Simulation summary

tetragonal MoTi₂CN₂ (space group I4mm, no. 107) by r2SCAN → formation energy per atom -1.14 eV per atom
nickeline (nickel arsenide) by PBEsol → single-crystal elastic constant C13 113.2 GPa, single-crystal elastic constant C33 242.3 GPa, single-crystal elastic constant C44 65.08 GPa, Voigt-Reuss-Hill Poisson ratio ν_VRH 0.345, longitudinal wave velocity of the polycrystalline aggregate 5.319 km s⁻¹, transverse acoustic velocity v_T in polycrystalline form 2.589 km s⁻¹
face-centered cubic platinum, 2.5 GPa by LDA → calculated band gap 0.00 eV; vs experiment: Pt (Fm-3m) at ambient pressure: band gap 0 eV (a metal, no gap)
cubic RuNbSi (space group F4̄3m, no. 216), lattice fixed to that of VRuSi by PBEsol → near-Fermi-level density of states (DOS, window half-width ≈ 0.2 eV) 1.028 states/eV per atom, Fermi-surface average of v_F 3.686 10⁵ m/s, Drude ħω_p (rms average over x, y and z) 5.408 eV, direction-averaged resistivity scaling figure of merit (ρ_0λ) 6.866 10⁻¹⁶ Ω m²
Janus SnSSe (space group P3m1, no. 156) by PBE+D3(BJ) → V/N 24.0 A^3/atom
rutile germanium dioxide by r2SCAN → calculated band gap 2.27 eV; vs experiment: band gap 4.6 eV (rutile)
rhombohedral RbO₃Br (space group R3m, no. 160), -1% (0001) biaxial strain by PBEsol (remark: without LO-TO splitting) → highest Γ-point phonon frequency 772 cm-1
In2AlN3 (space group I-4m2), +1.2% uniaxial strain along [001] by PET-OMat-S (machine-learned potential) → V/N 14.1 A^3/atom